Computed values

Within HSEsol, trigonal cadmium dichloride (CdCl$_{2}$) in P$\bar{3}$m1 is found to have a calculated least direct gap of 5.11 eV and a density of 3.83 g/cm³. In experiments on CdCl2 (R-3m), the band gap is 6.4 eV (single crystal, near-normal-incidence reflectance). In experiments on CdCl2 (hexagonal, R-3m), the density is 4.047 g/cm³ (298 K).